First-principles data

| Crystal | Symmetry | System | lab value | Method | Cell volume per atom [Å³/atom] |
|---|---|---|---|---|---|
| monoclinic Bi3Ga2AlCd3Te3 | #8 | Cm site ordering, fraction of unlike pairs = 67% | - | DFT-r2SCAN | 33.6 |
| monoclinic C2ZnN2Se2 | #14 | - | - | r2SCAN+D3(BJ) | 19.2 |
| tetragonal NiMnCoFe3 | #99 | -0.8% isotropic strain within the (001) plane | - | DFT-PBEsol | 11.0 |
| monoclinic Al8Pt4IrCo | #12 | -2.4% isotropic strain within the (010) plane | - | DFT-PBEsol | 14.4 |
| CaFeNiSi2 | I-4m2 | -2% biaxial strain in the (001) plane | - | WC | 14.4 |
| orthorhombic SnCu2GeO6 | #25 | -0.5% isotropic strain within the (001) plane | - | r2SCAN+D3(BJ) | 11.8 |
| orthorhombic Cr3GeP | #63 | - | - | DFT-PBEsol | 13.2 |
| LiNbO3-type lithium tantalate | - | - | volume 10.56 Å³/atom (diffraction) | DFT-r2SCAN | 10.5 |
| hexagonal titanium aluminum carbide 312 | #194 | -3% isotropic strain within the (11-20) plane | - | PET-MAD-S 1.6 (machine-learned potential) | 12.2 |
| orthorhombic SbSe | #44 | -3% isotropic strain within the (010) plane | - | rev-vdW-DF2 | 27.6 |
| trigonal SrBaS2O8 | #164 | - | - | SevenNet-0 (machine-learned potential) | 17.5 |
| CuAu-ordered GaInP2 | #115 | -2.4% isotropic strain within the (001) plane | - | CHGNet 0.3.0 (machine-learned potential) | 22.8 |